Computed values

| Compound | Symmetry | Case | Theory | Remark | Result | lab value |
|---|---|---|---|---|---|---|
| Ag3PSe4 | Pmn21, no. 31 | Ge on the Se site (site 1 of 3), substituted fraction x = 1/16 | r²SCAN | - | ΔE_sub 1.4 eV | - |
| AlInGa6Te6S2 | Cm | - | rev-vdW-DF2 | - | atomic volume 29 A^3/atom | - |
| FePd3Au | C2/c, no. 15 | (001)-oriented surface, slab thickness = 4.5 Å | PBEsol+DMFT | - | long-time d-shell moment in the paramagnet (maximum over sites) 3.050 Bohr magnetons; maximum short-time (τ = 0) d-shell moment 3.129 Bohr magnetons | - |
| SrO2 | Cmcm, no. 63 | (100)-oriented surface, slab thickness = 12.9 Å | PBEsol | - | electron affinity χ 1.6 eV | - |
| NiCu | R-3m, no. 166 | neutral interstitial H atom, supercell of 36 atoms | PBEsol | - | density of states within about 0.4 eV of the Fermi energy 1.045 states/eV per atom; spin polarization near the Fermi level -33.29 %; total magnetization of the cell 6.293 Bohr magnetons; largest local magnetic moment (spin contribution) 0.414 Bohr magnetons | - |
| Cs4RuO4 | I4/m, no. 87 | (001)-oriented surface, slab thickness = 11.8 Å | r2SCAN+D3(BJ)-ATM | not the ground state | largest local magnetic moment (spin contribution) 1.174 Bohr magnetons | - |
| ordered In0.375Ga0.625Sb | Pmm2, no. 25 | neutral vacancy on the Sb sublattice (site 1 of 6), 32-site supercell, all Δμ = 0 relative to the elemental phases | PBEsol | doubtful | formation energy E_f 2.6 eV | - |
| Ni4Pd3Al | Fmmm, no. 69 | - | r²SCAN | - | atomic volume 13 A^3/atom | - |
| CaNbO3 | R3c, no. 161 | (11-20)-oriented surface, slab thickness = 8.3 Å | HISS | - | workfunction 3.2 eV | - |
| Ta3Au2 | I4/mmm, no. 139 | (001)-oriented surface, slab thickness = 15.2 Å | WC | - | workfunction 4.7 eV | - |
| ordered Mg0.5Zn0.5Te | I-42d, no. 122 | (110)-oriented surface, slab thickness = 6.7 Å | HSE06 | - | γ_surf 0.3 J/m^2 | - |
| Lu2GeSiO7 | Cm, no. 8 | neutral interstitial Cu atom, supercell of 33 atoms | BLYP+D3 | - | calculated gap between the highest occupied and lowest unoccupied levels 0.000 eV | - |
| PtIBrCl | C2 | - | r²SCAN | - | atomic volume 30 A^3/atom | - |
| chalcopyrite Ga0.5Al0.5As | - | (110)-oriented surface, slab thickness = 18.0 Å | r²SCAN | - | calculated band gap 1.3 eV | - |
| ZrPd3 | I4/mmm | - | EAM (force field) | - | elastic constant C44 50.77 GPa; ν_VRH 0.428; longitudinal wave velocity of the polycrystalline aggregate 4.397 km/s; polycrystalline shear wave velocity 1.556 km/s; θD from the mean sound velocity 204.2 K | - |
| D4-ordered AgSbTe2 | - | - | PET-OMAD-S (machine-learned potential) | - | atomic volume 27 A^3/atom | AgSbTe2 (P4/mmm): volume 27.91 Å³/atom (293 K, diffraction) |